Computed values

YScTa2O8 [Cm], on the lattice of LaScTa2O8 by DFT-r2SCAN -> theoretical minimum direct band gap 4.357 eV
ScGaAs2O8 [P-4, no. 81] by DFT-HSE06 -> theoretical minimum direct band gap 5.782 eV
4H-SiC [P6_3mc, no. 186], started as P63mc by PBEsol+D3(BJ) -> theoretical minimum direct band gap 3.244 eV [lab value: SiC (3C, F-43m): smallest direct gap = 6.0 eV (298 K)]
ordered Ga0.25Al0.75N [P3m1, no. 156] by DFT-r2SCAN -> theoretical minimum direct band gap 3.930 eV [lab value: Ga0.25Al0.75N (alloy, P63mc): band gap = 5.2 eV (film, doped, 295 K, photoluminescence)]
Na3AgH4O4 [Cm, no. 8], -0.75% uniaxial strain along [010] by HSE06@PBE -> theoretical minimum direct band gap 3.000 eV
Mg2CdZn3O6 [Cm, no. 8], -2.25% uniaxial strain along [001], other dimensions held by DFT-PBEsol -> theoretical minimum direct band gap 1.136 eV
CsHgSbSe3 [Cmc21], +1% biaxial strain in the (100) plane by PBE0@PBE -> theoretical minimum direct band gap 2.415 eV [lab value: unstrained CsHgSbSe3 (Cmcm): band gap = 1.6 eV (powder, diffuse reflectance)]
K2PdCl4 [P4/mmm], -0.75% biaxial strain in the (001) plane by HSE06@PBE -> theoretical minimum direct band gap 3.104 eV [lab value: unstrained K2PdCl4 (P4/mmm): optical gap = 1.83 eV (single crystal, 8 K, optical absorption)]
BAl2N3 [Immm, no. 71] by GW (G0W0 from PBE) -> theoretical minimum direct band gap 4.468 eV
ordered In0.75Ga0.25Se0.5S0.5 [P3m1, no. 156], -1.5% biaxial strain in the (0001) plane by HSE06@PBE -> theoretical minimum direct band gap 1.609 eV
ordered Cd0.5Zn0.5O [P3m1, no. 156], +2% biaxial strain in the (0001) plane by PBE+D3 (remark: doubtful: the gap is so narrow that the bands may be crossed or inverted) -> theoretical minimum direct band gap 0.063 eV
ordered Al0.25In0.75As [Cm, no. 8] by HSE06@PBE -> theoretical minimum direct band gap 0.770 eV
ordered ZnSe0.75Te0.25 [Pmm2, no. 25] by PBE0 -> theoretical minimum direct band gap 2.418 eV
monoclinic In2Ge2O7 by DFT-r2SCAN -> theoretical minimum direct band gap 2.747 eV [lab value: band gap = 4.43 eV]
zinc-blende SiGe [F-43m] by AM05 -> theoretical minimum direct band gap 1.579 eV
Ge3N4 [I-43d] by DFT-PBEsol -> theoretical minimum direct band gap 1.916 eV
CuPt-ordered Ga0.5Al0.5As [R3m, no. 160], -2.25% uniaxial strain along [0001], other dimensions held by r2SCAN+rVV10 -> theoretical minimum direct band gap 1.310 eV
Cd3HgS4 [P-43m] by DFT-PBEsol -> theoretical minimum direct band gap 0.603 eV
SiCO4 [P2_1, no. 4], +2.4% biaxial strain in the (010) plane, other dimensions held by DFT-r2SCAN -> theoretical minimum direct band gap 7.125 eV
ordered Mg0.5Zn0.5O [Cm, no. 8], +0.75% biaxial strain in the (001) plane by DFT-PBEsol -> theoretical minimum direct band gap 1.835 eV [lab value: Mg0.5Zn0.5O (alloy, P63mc): band gap = 4.5 eV (film)]
Pb2SnO3 [P2_1/m, no. 11], -1.2% uniaxial strain along [100] by HSE06@PBE -> theoretical minimum direct band gap 2.611 eV
ordered Sr0.5Ca0.5O [R-3m, no. 166], -1.2% uniaxial strain along [0001] by DFT-r2SCAN -> theoretical minimum direct band gap 4.103 eV
fluorite CdF2 by HSE06+SOC -> theoretical minimum direct band gap 5.568 eV [lab value: smallest direct gap = 8.7 eV]
ordered PbZr0.5Hf0.5O3 [P4mm, no. 99] by DFT-PBE -> theoretical minimum direct band gap 2.601 eV